DFT-r2SCAN run on Mo6Ta (space group R-3, #148) finished: volume = 15.9 Å³ per atom
SevenNet-l3i5 (machine-learned potential) run on NiPdZn10 (space group Imm2, #44) finished: volume = 14.2 Å³ per atom
r2SCAN+D3(BJ) run on BrHHfTe (space group R3m, #160) finished: volume = 20.7 Å³ per atom
SevenNet-l3i5 (machine-learned potential) run on Ir2PdSn4 (space group R-3m) finished: volume = 21.2 Å³ per atom
DFT-PBEsol run on CGa13N (space group R3m, #160) finished: volume = 19.1 Å³ per atom
AM05 run on ordered Na0.5Li0.5O (space group Cm, #8) finished: volume = 10.7 Å³ per atom
PET-OMAD-S (machine-learned potential) run on AgPd4 (space group Immm, #71) finished: volume = 14.9 Å³ per atom
SevenNet-0 (machine-learned potential) run on CdIn2Sn6 (space group Immm, #71) finished: volume = 27.7 Å³ per atom
HSEsol run on ordered LiMg0.5Cd0.5As (space group P-4m2, #115) finished: volume = 19.6 Å³ per atom
DFT-PBEsol run on GaNiPtSc (space group P63mc, #186) finished: volume = 15.4 Å³ per atom
DFT-r2SCAN run on tetragonal LaO4V finished: volume = 15.2 Å³ per atom; vs experiment: LaO4V (P21/c): volume = 13.90 Å³/atom (293 K, diffraction)
PET-OMAD-S (machine-learned potential) run on ordered SnS0.5Te0.5 (space group Pmc21, #26) finished: volume = 27.6 Å³ per atom
DFT-r2SCAN run on HfNbRh6 (space group P4/mmm) finished: volume = 14.7 Å³ per atom
PET-MAD-S 1.6 (machine-learned potential) run on ordered ScHf1.5Zr0.5Zn3 (space group I4mm, #107) finished: volume = 18.0 Å³ per atom
DFT-PBEsol run on SnW5 (space group Cmmm, #65) finished: volume = 16.3 Å³ per atom
DFT-r2SCAN run on BaSe2Te (space group P4mm, #99) finished: volume = 31.8 Å³ per atom
rVV10 run on MoTe6V2 (space group C2/m, #12) finished: volume = 26.2 Å³ per atom
DFT-r2SCAN run on Pt5Zn (space group P4/mmm) finished: volume = 14.9 Å³ per atom
DFT-PBEsol run on ClCsF6 (space group R-3, #148) finished: volume = 17.7 Å³ per atom
MACE-MPA-0 (machine-learned potential) run on Ba2MgGe2O7 (space group P-421m) finished: volume = 16.9 Å³ per atom
r2SCAN+D3(BJ) run on Sn2S3Se (space group Cm) finished: volume = 23.8 Å³ per atom
DFT-r2SCAN run on O4VW (space group Pbcn, #60) (remark: not the ground state) finished: volume = 10.5 Å³ per atom
PET-OMat-S (machine-learned potential) run on Bi2Cs2CuK3 (space group R3m, #160) finished: volume = 42.3 Å³ per atom
PET-MAD-S 1.6+D3(BJ) (machine-learned potential) run on Br5InNa4 (space group I4/m, #87) finished: volume = 27.7 Å³ per atom
PET-MAD-S 1.6 (machine-learned potential) run on AlCu2IrSc4 (space group R-3m, #166) finished: volume = 17.6 Å³ per atom
MACE-MPA-0 (machine-learned potential) run on O4TiW (space group P21212, #18) finished: volume = 11.3 Å³ per atom
MACE-MPA-0 (machine-learned potential) run on O6SiTi2 (space group Cc, #9) finished: volume = 17.2 Å³ per atom
EAM (force field) run on CoPtNi3 (space group I4mm) finished: volume = 11.6 Å³ per atom
PET-OMat-S (machine-learned potential) run on PtZn4Co4 (space group Cm) finished: volume = 12.7 Å³ per atom
HSE06+D3 run on MoSeTe (space group Pnnm) finished: volume = 22.5 Å³ per atom
DFT-r2SCAN run on Ni9W4 (space group R-3m, #166) finished: volume = 11.9 Å³ per atom
DFT-r2SCAN run on RaO (space group P63/mmc) finished: volume = 22.7 Å³ per atom